First-principles data

HfZrNb2Ga2 (P4/nmm) / MS2 (remark: doubtful: it includes the strain energy of another functional's geometry) / formation energy per atom -0.46 eV/atom
Pd3Cu2In2 (R-3m), +0.5% biaxial strain in the (0001) plane / DFT-PBEsol / computed Eg 0.00 eV
Ru₂CoNiAl₄ intermetallic (I4̄m2, tetragonal) / SevenNet-0 (machine-learned potential) / S-wave velocity of the polycrystalline material 2.530 km s⁻¹ / ΘD (elastic) 363.4 K
LaVRhSn₄ intermetallic (Pnma, orthorhombic) / DFT-PBE / volume per atom 23.0 Å3/atom
HfZrCo₂Au₂Zn₂ (P4̄m2, tetragonal) / SevenNet-l3i5 (machine-learned potential) / volume per atom 15.8 Å3/atom
yttrium ruthenium silicide YRu₄Si₆ (I4̄2m, tetragonal) / DFT-PBEsol / computed Eg 0.00 eV
C6H4N2Se (P21/c), at 6 GPa / rVV10 / volume per atom 9.6 Å3/atom [observed: C6H4N2Se (P21/c) at ambient pressure: volume 12.63 Å³/atom (291 K, diffraction)]
Hg₄CdS₃Se₂ (R3m, rhombohedral) / DFT-r2SCAN / formation energy per atom -0.17 eV/atom
Mo₄GaTe₄Se₄ (F4̄3m, cubic), +1.5% biaxial strain in the (001) plane / DFT-PBEsol / density 7.070 g/cc / mean nearest-neighbour distance 2.501 angstrom / shortest Te–neighbor distance in the first coordination shell 2.551 angstrom / maximum distance from Te to its first-shell neighbors 2.551 angstrom / strain along the (001) plane normal -1.721 %
Ti₂Mo₂C₃N (R3̄m, rhombohedral), on the lattice of Ti2Cr2C3N / WC / near-Fermi-level density of states (DOS, window half-width ≈ 0.2 eV) 0.294 states/eV per atom
4H-GeC (P6₃mc, hexagonal), -1.5% uniaxial strain along [0001] / DFT (LDA) / ⟨ε∞⟩ 7.930 / static refractive index n(0) averaged over directions 2.816 / birefringence (ne − no) 0.000
Ta₅Mn₄Ni intermetallic (P4/mmm, tetragonal), at 12 GPa / r2SCAN-L / near-Fermi-level density of states (DOS, window half-width ≈ 0.2 eV) 0.564 states/eV per atom
Ta₂NbSbO₁₀ (Pm, monoclinic), +4.5% biaxial strain in the (010) plane / DFT-PBEsol / lattice constant a 5.504 angstrom / cell parameter along the b axis 3.564 angstrom / c lattice constant 13.00 angstrom / density 4.797 g/cc / mean nearest-neighbour distance 1.882 angstrom / shortest Nb–neighbor distance in the first coordination shell 1.808 angstrom
Ce₂AgAuSn₂ intermetallic (P3m1, trigonal) / WC / near-Fermi-level density of states (DOS, window half-width ≈ 0.2 eV) 3.424 states/eV per atom / spin polarisation near the Fermi level 91.10 % / maximum local spin moment 0.788 Bohr magnetons
InAl₅P₂As₄ (P3m1, trigonal), -1.5% biaxial strain in the (0001) plane / DFT-HSE06 / volume per atom 22.4 Å3/atom
Ta4B3P (R-3m), on the lattice of Ta4C3P / DFT-HSE06 / near-Fermi-level density of states (DOS, window half-width ≈ 0.2 eV) 0.257 states/eV per atom
palladium germanide Pd₃Ge (P6₃/mmc, hexagonal) / r2SCAN+rVV10 / formation energy per atom -0.33 eV/atom
CoPdAu₂Sn₄ intermetallic (C2/m, monoclinic) / vdW-DF-C09 / near-Fermi-level density of states (DOS, window half-width ≈ 0.2 eV) 0.558 states/eV per atom
Mg₆S₄SeTe (Cm, monoclinic) / r2SCAN+rVV10 / computed lowest direct band-gap energy E_dir 2.387 eV
MgAg₂SiTe₄ (I4̄2m, tetragonal), -1% uniaxial strain along [110] / N12 / mh* (harmonic average over directions) 0.243 m0 / strain energy 0.441 meV per atom / σ_uniaxial (tensile > 0) -0.423 GPa
GaAlBP₃ (Imm2, orthorhombic) / MACE-MPA-0 (machine-learned potential) / volume per atom 17.5 Å3/atom
titanium molybdenum selenide TiMoSe₄ (Cmm2, orthorhombic), on the lattice of WMoSe4 / r2SCAN+rVV10 / near-Fermi-level density of states (DOS, window half-width ≈ 0.2 eV) 0.517 states/eV per atom
CS2 (P42/mnm), at 1.5 GPa / HSE06+D3(BJ) / computed lowest direct band-gap energy E_dir 3.428 eV / ΔH relative to Pnma 17.44 meV per atom
vanadium nitride V₆N (P3̄1m, trigonal) / DFT-PBEsol / formation energy per atom -0.33 eV/atom
AgCN (R3m, rhombohedral), +1% biaxial strain in the (11-20) plane / r2SCAN+D3(BJ) (remark: doubtful: it relaxed to a cell whose proportions differ from the given one's by over 8%) / mh* (harmonic average over directions) 1.391 m0 / strain energy 2.103 meV per atom / ⟨σ∥⟩ (tension positive) 2.057 GPa
NaAg2AlF6 (Fm-3m), at 6 GPa / DFT-PBEsol / volume per atom 11.6 Å3/atom
Nb (Im3̄m, cubic), -2% uniaxial strain along [001] / LAK / near-Fermi-level density of states (DOS, window half-width ≈ 0.2 eV) 1.521 states/eV per atom / avg. Fermi velocity vF 5.483 10⁵ m/s / strain energy 3.836 meV per atom / σ_uniaxial (tensile > 0) -2.908 GPa
Pt (R3̄m, rhombohedral) / EAM (force field) / polycrystalline shear modulus in the Voigt-Reuss-Hill approximation 59.05 GPa / Young's modulus E in the Hill approximation 165.1 GPa / elastic tensor component C11 385.7 GPa / elastic tensor component C12 247.1 GPa / elastic tensor component C13 208.4 GPa / elastic tensor component C33 333.0 GPa [observed: Pt (fcc, Fm-3m): shear modulus 61 GPa (commercial purity), Young's modulus 170 GPa]
Ag4Ru5 (I4/mmm) / DFT (LDA) (remark: doubtful: it includes the strain energy of another functional's geometry) / formation energy per atom 0.22 eV/atom
SiC (P3m1), +2% biaxial strain in the (11-20) plane / MGGAC / electron band mass 0.36 m0 [observed: unstrained SiC (6H, P63mc): electron mass 0.61 m_e]
uranium silicide U₃Si (I4/mmm, tetragonal), started as Fmmm / PET-OMat-S (machine-learned potential) / volume per atom 19.1 Å3/atom [observed: U3Si (Pm-3m): volume 20.52 Å³/atom (diffraction)]
AgSb2F12 (P-1) / r2SCAN+D3(BJ) / formation energy per atom -2.21 eV/atom